Calculations on TiTe in Pnma with r2SCAN yield a volume per atom of 21.6 Å³/atom. When TiTe (P63/mmc) is measured, the volume is 20.34 Å³/atom (diffraction). With r2SCAN, we obtain for Bi4SnSiO10 in Cm a volume per atom of 15.1 Å³/atom. With PET-OMAD-S (machine-learned potential), we obtain for ZrPt6Ag in P4/mmm a volume per atom of 15.6 Å³/atom. With PBEsol, we obtain for CsLiBr2 in Immm a volume per atom of 33.0 Å³/atom. With r²SCAN+D3(BJ)-ATM, we obtain for Pt3Pd in P6_3/mmc a volume per atom of 15.2 Å³/atom. With r²SCAN+rVV10, we obtain for LaScPtNiZn4 in Amm2 a volume per atom of 17.6 Å³/atom. With r2SCAN, we obtain for Ra4TeSH4 in Cmmm a volume per atom of 27.6 Å³/atom. Calculations on CaY2Ru in P4/mmm with PET-MAD-S 1.6 (machine-learned potential) yield a volume per atom of 28.5 Å³/atom. Calculations on Cu7AuIn in Imm2 with PET-MAD-S 1.6 (machine-learned potential) yield a volume per atom of 13.3 Å³/atom. With r²SCAN+SOC, we obtain for K2NbCl6 in P-3m1 a volume per atom of 26.8 Å³/atom. Calculations on SrZn2F6 in P-31m with r²SCAN+D3(BJ)-ATM yield a volume per atom of 14.0 Å³/atom. With r2SCAN, we obtain for InSbTe2 in R3m a volume per atom of 34.0 Å³/atom. With r2SCAN, we obtain for Pt4Sn in I4/m a volume per atom of 16.2 Å³/atom. With HSE06, we obtain for Hf2Ni2GaSb in I-42d a volume per atom of 17.5 Å³/atom. With PBEsol, we obtain for Zr5FeZn4 in P4/mmm a volume per atom of 17.4 Å³/atom. With MACE-MPA-0 (machine-learned potential), we obtain for Y4CBiSb in Cmcm a volume per atom of 26.2 Å³/atom. With r2SCAN, we obtain for LaZn2GeN in Cmcm a volume per atom of 16.9 Å³/atom. With r2SCAN, we obtain for ordered MoSi0.5Ge1.5 in Cm a volume per atom of 14.6 Å³/atom. Calculations on Ca3N2 in P-3m1 with PBEsol yield a volume per atom of 16.9 Å³/atom. Calculations on CoNi4Cu3 in P1 with EAM (force field) yield a volume per atom of 11.3 Å³/atom. Calculations on CdGa4Bi4S in R3m with PET-OMAD-S (machine-learned potential) yield a volume per atom of 30.3 Å³/atom. Calculations on A15 Nb3Al in Pm-3n with MS0 yield a volume per atom of 17.2 Å³/atom. With PET-OMat-S (machine-learned potential), we obtain for EuZn2SiGe in Cmcm a volume per atom of 19.4 Å³/atom. With PET-OMat-S (machine-learned potential), we obtain for V3Se in Pm-3n a volume per atom of 13.2 Å³/atom. Calculations on Zr4Co3NiBi4 in P-43m with MACE-MPA-0 (machine-learned potential) yield a volume per atom of 20.1 Å³/atom. Calculations on Pt2NiCu3 in I4_1/amd with r²SCAN+rVV10 yield a volume per atom of 12.5 Å³/atom. With PBEsol, we obtain for CdHgZn6Te3Se5 in Cm a volume per atom of 25.9 Å³/atom. Calculations on Os4Sb4TeS3 in P1 with r2SCAN yield a volume per atom of 19.7 Å³/atom. Calculations on Rb2AgNiF6 in Fm-3m with SevenNet-l3i5 (machine-learned potential) yield a volume per atom of 15.7 Å³/atom. Calculations on Y4BiP3S4 in I-42m with PET-OMat-S (machine-learned potential) yield a volume per atom of 21.0 Å³/atom. Calculations on BaTiH4 in R-3m with r2SCAN yield a volume per atom of 11.8 Å³/atom. With PET-MAD-S 1.6 (machine-learned potential), we obtain for InBNP in Cm a volume per atom of 15.8 Å³/atom.